Computed values

| formula | symmetry | system | experiment | functional | remark | volume per atom [Å3/atom] |
|---|---|---|---|---|---|---|
| Nb1 O4 Ti1 | Cmmm, No. 65 | - | - | HSE | - | 11.0 |
| H1 Na1 Se1 | Cc, No. 9 | - | - | r²SCAN | - | 25.0 |
| Bi2 Mg1 Sr2 | Cmc2_1, No. 36 | - | - | GGA-PBEsol | - | 34.6 |
| Cd1 Cu1 Y1 | I4mm, No. 107 | - | - | DFT-LDA | - | 19.1 |
| At2 K1 Na1 O6 | R3, No. 146 | - | - | DFT-LDA | - | 15.2 |
| Ag1 S1 Se1 Tl1 | I2_12_12_1, No. 24 | - | - | BLYP | - | 31.1 |
| Au3 Cd1 Sc4 | R-3m, No. 166 | P = 3 GPa | - | HSE | - | 19.5 |
| ZrSe2 | R-3m | at 4 GPa | - | rev-vdW-DF2 | - | 23.6 |
| C6 Ca1 Mg3 | Pm, No. 6 | - | - | GGA-PBEsol | - | 13.5 |
| Cd1 Pb2 Se4 Sn1 | R3m, No. 160 | - | - | BLYP | - | 31.3 |
| Al2 W1 Zn1 | I-4m2, No. 119 | P = 5 GPa | - | HSE | - | 14.2 |
| Al1 As3 Ga2 In1 P1 | Cm, No. 8 | - | - | r²SCAN | - | 23.5 |
| B1 Ga1 P2 | P-4m2, No. 115 | +0.8% strain applied along the [100] axis | - | r²SCAN | - | 15.7 |
| Al6 Nb1 Ti4 W1 | C2/m, No. 12 | - | - | PET-OMat-S (machine-learned potential) | - | 16.1 |
| Fe8 Mo1 | I4/mmm, No. 139 | - | - | r²SCAN | doubtful | 12.0 |
| wurtzite ZnTe | - | +1.5% strain applied along the [11-20] axis | unstrained ZnTe (P63mc): volume 27.59 Å³/atom (diffraction) | PET-OMat-S (machine-learned potential) | - | 29.8 |
| Mg1 Rh1 Zr1 | P4/nmm, No. 129 | - | - | AM05 | - | 17.9 |
| F6 N1 O2 Pt1 | Cmmm, No. 65 | - | - | rVV10 | - | 12.9 |
| Ag2 Mg3 Sr1 | P6/mmm, No. 191 | - | - | OFR2 | - | 23.4 |
| Ir1 Pb1 | P6_3/mmc, No. 194 | - | volume 19.21 Å³/atom (diffraction) | GGA-PBEsol | - | 20.7 |
| body-centered cubic Na | - | -2.25% biaxial strain parallel to (111) | unstrained Na (Im-3m): volume 37.71 Å³/atom (5 K, diffraction) | EAM (force field) | - | 38.2 |
| MnNi2Ga | Fm-3m | - | - | HSE12s | doubtful | 12.8 |
| BaCdSnO4 | Pmc21 | - | - | vdW-DF3-opt2 | - | 15.3 |
| Bi1 Li2 Rb1 | R-3m, No. 166 | - | - | GGA-PBEsol | - | 30.8 |
| Cd2 Cu2 Ge1 Si1 | P-6m2, No. 187 | - | - | HSE | - | 17.5 |
| Cs1 O4 Rb2 Tc1 | I-4, No. 82 | - | - | GGA-PBEsol | - | 22.0 |
| Mo1 Nb1 P3 Ta1 | R3, No. 146 | - | - | HSE | - | 15.1 |
| Au1 In1 Te2 | P1, No. 1 | - | - | DFT-LDA | - | 28.7 |
| Mg2Y6Ga3Si | I4mm | - | - | r2SCAN+D3(BJ)-ATM | - | 23.6 |
| K1 O2 Rb1 Tl2 | Cm, No. 8 | - | - | GGA-PBEsol | - | 24.1 |
| Fr2 I5 Na3 | C2/m, No. 12 | - | - | r²SCAN | - | 45.0 |
| Mg3 O4 Zn1 | Pmmm, No. 47 | - | - | r2SCAN+rVV10 | - | 9.3 |